Computed values

Crystal & Space group & System & Functional & Remark & Result & observed \\
\hline
AuBr$_2$Cu & P-4m2 & at the lattice parameters of AgCuBr$_2$ & HSE03 & - & theoretical lowest direct band-gap energy E$_{dir}$ 1.100 eV & - \\
Sn2SSe & Pmn21 & -1% uniaxial strain along [001] & HSE06 & - & theoretical E$_{gap}$ 1.1 eV & - \\
Al$_8$Cu$_3$Pt & C222 & +1.5% biaxial strain parallel to (001), zero out-of-plane strain & PBEsol & - & average distance from each atom to its closest neighbor 2.560 angstrom; distance from platinum to the closest atom in its first coordination shell 2.491 angstrom; longest Pt–X distance (X = first-shell neighbor) 2.621 angstrom & - \\
ordered Mg$_{0.5}$Zn$_{0.5}$O & Pmn2$_1$ & -2.4% [001] uniaxial strain, lateral dimensions fixed & PBE & - & strain-induced change in total energy 3.742 meV per atom; uniaxial stress (tension positive) -4.077 GPa & - \\
ordered CsGe$_{0.5}$Sn$_{0.5}$BrCl$_2$ & I4/mmm & - & r2SCAN & - & formation energy from the elements -1.5 eV per atom & - \\
Mg4SSe3 & Pm & - & PBEsol & - & ρ 3.018 g/cc; average distance from each atom to its closest neighbor 2.509 angstrom; a-axis lattice constant 6.688 angstrom; lattice constant b 4.168 angstrom; unit-cell edge length c 7.227 angstrom; angle between the a and c axes of the conventional cell 90.02 ° & - \\
Ge$_2$Ni$_2$Th & I4/mmm & +0.75% (001) biaxial strain & r2SCAN & - & mean atomic volume 17 Å³ per atom & - \\
ordered In$_{0.75}$Al$_{0.25}$P & I2$_1$2$_1$2$_1$ & - & PET-OMat-S (machine-learned potential) & - & ΔE vs. P-4m2 order -6.994 meV per atom & - \\
MgTe$_3$Zn$_2$ & P3m1 & P = 2 GPa & HSE06@PBE & - & theoretical lowest direct band-gap energy E$_{dir}$ 2.209 eV & - \\
rocksalt AgCl & - & - & PBEsol & - & ρ 5.887 g/cc; average distance from each atom to its closest neighbor 2.724 angstrom; a-axis lattice constant 5.448 angstrom; average Ag-site bond length (6 nearest neighbors) 2.724 angstrom & density = 5.56 g/cm³ (single crystal, 293 K), a = 5.549 Å (chlorargyrite, rock salt, 299 K, X-ray diffraction) \\
MoSSe & - & sheet, -2% biaxial strain in its plane & PBEsol & - & CBM depth below vacuum 3.9 eV & - \\
ordered V$_5$Ge$_{1.5}$Si$_{1.5}$ & Fmm2 & - & PBE & - & mean atomic volume 14 Å³ per atom & - \\
BiSbTe$_3$ & - & nanosheet & HSE06 & doubtful & theoretical lowest direct band-gap energy E$_{dir}$ 1.444 eV & - \\
BiMg$_2$Rb$_2$Sb & P4mm & +2% [001] uniaxial strain, lateral dimensions fixed & PET-MAD-S 1.6 (machine-learned potential) & - & softest optical mode frequency at q = 0 (negative if unstable) 58.95 cm-1 & - \\
Al$_2$NP & R3m & +3% (0001) biaxial strain & PBEsol & - & strain-induced change in total energy 16.49 meV per atom; direction-averaged in-plane stress σ$_{ip}$ (positive for tension) 6.002 GPa & - \\
CoNi$_3$ & P6$_3$/mmc & - & LDA & - & electronic density of states near the Fermi level (within about 0.2 eV) 1.560 states/eV per atom; spin polarization near the Fermi level -77.17 %; largest on-site spin moment 1.678 Bohr magnetons & CoNi3 (alloy, Fm-3m): ordered moment = 1.9 μB (for Co, neutron diffuse scattering) \\
Co$_3$Fe$_2$Pt$_3$ & P4mm & - & PBEsol & - & ρ 14.46 g/cc; average distance from each atom to its closest neighbor 2.514 angstrom; a-axis lattice constant 3.736 angstrom; unit-cell edge length c 7.185 angstrom; average Pt-site bond length (12 nearest neighbors) 2.667 angstrom & - \\
NiRb$_3$Sn$_4$ & Pmmn & - & PBE & - & a-axis lattice constant 7.398 angstrom; lattice constant b 13.77 angstrom; unit-cell edge length c 6.155 angstrom & - \\
Mn & Im-3m & - & PBE & not the ground state & net spin moment 0.8 μB per atom & - \\
ordered W$_{0.25}$Mo$_{0.75}$S$_{1.5}$Se$_{0.5}$ & P3m1 & - & LDA & - & theoretical lowest direct band-gap energy E$_{dir}$ 1.017 eV & - \\
VSiCSn & Pmm2 & - & PET-OMat-S (machine-learned potential) & not the ground state & mean atomic volume 16 Å³ per atom & - \\
1T-SnSe2 & P-3m1 & +3% shear strain between [1-100] and [11-20] & PBE+D3 & - & strain-induced change in total energy 2.788 meV per atom; shearing stress (τ) 1.107 GPa & - \\
low cristobalite (O$_2$Si) & - & - & PBE+D4 & - & theoretical E$_{gap}$ 5.4 eV & O2Si (phase not stated): band gap = 9.0 eV (300 K) \\
HfO$_6$PbSnSr & Pmmm & P = 3 GPa & HSE06@PBE & - & theoretical E$_{gap}$ 4.6 eV & - \\